[PBEsol] orthorhombic Rh₅RuMoTa (Amm2): enthalpy of formation = -0.40 eV atom⁻¹
[r2SCAN] tetragonal Pd₃TiPt₄Si₂Ge₂ (I4mm): enthalpy of formation = -0.57 eV atom⁻¹
[PET-OMAD-S (machine-learned potential)] tetragonal RuW₂Ta₃ (P4/mmm): enthalpy of formation = -0.21 eV atom⁻¹
[r2SCAN] RhIr₂Fe, film, in (100) orientation,, approximately 8 Å in thickness, {110}-oriented in the parent tetragonal frame, cobalt in place of the outermost iron (remark: doubtful): workfunction = 5.05 eV
[mBEEF] tetragonal Mg₂La₃Sr (P4/mmm): DOS near E_F (about ±0.4 eV) = 1.122 states/eV per atom
[PBEsol] tetragonal PtLaBN (P4/nmm): DOS near E_F (about ±0.2 eV) = 0.309 states/eV per atom, polycrystalline shear modulus in the Voigt-Reuss-Hill approximation = 87.17 GPa, Hill-averaged Young's modulus = 226.0 GPa, elastic modulus C11 = 266.6 GPa, elastic modulus C12 = 166.3 GPa, elastic modulus C13 = 109.3 GPa
[optB86b-vdW] AgCuS (Cmcm), neutral Cu-on-Ag antisite, 24-atom cell: theoretical widest band gap in the vicinity of the Fermi level = 0.301 eV, theoretical occupied-unoccupied gap = 0.301 eV [expt.: undoped AgCuS (room-temperature orthorhombic (beta), Cmc21): band gap 0.9 eV (optical diffuse reflectance)]
[SevenNet-l3i5 (machine-learned potential)] tetragonal In₂ZnRh₂ (P4/mbm): enthalpy of formation = -0.38 eV atom⁻¹
[r²SCAN+D3(BJ)] rhombohedral Cd₄BeSSe₄(112̄0) slab (R3m), 6.2 Å thick layer (remark: doubtful: it includes the strain energy of another functional's geometry): specific surface energy = 0.46 J/m^2
[HSE12] TiSnSe4 (C2/m), sheet, 1 layer (remark: doubtful: the cells may differ in a second way, such as a distortion that only some of them made, so their differences needn't come from the stated change): workfunction = 6.15 eV
[PBEsol] HfTiSi4 (F222), (110) surface, 8.4 Å film: mean NN distance = 2.534 Å, slab thickness d between the centres of the outermost atoms = 7.546 Å, minimum interatomic distance = 2.468 Å
[r2SCAN] orthorhombic Ni₃Fr₂S₄ (Fmmm), neutral nickel-site vacancy (VNi) (site 1 of 2), calculated in a cell of 36 atoms: total magnetic moment per cell = 2 Bohr magnetons, maximum site-projected spin moment = 0.227 Bohr magnetons
[BLYP] tetragonal AlPt₉Ta₂ (P4/mmm), neutral interstitial carbon (Cᵢ), calculated in a cell of 24 atoms: DOS near E_F (about ±0.4 eV) = 0.497 states/eV per atom
[PBEsol] VCo3, (0001) film, about 14 Å thick, with Fe for the outermost Co (remark: doubtful): mean NN distance = 2.419 Å, vertical distance between the top and bottom atoms = 12.03 Å, shortest interatomic distance between a substituted site and the remainder of the film = 2.454 Å
[HSE06] FeCoSi (Pnma), (010) surface, 3.7 Å film (remark: doubtful): workfunction = 4.35 eV
[rVV10] monoclinic Pt₂Se₃Te (P2₁/m), ultrathin sheet, 1L: theoretical band gap E_g = 0.22 eV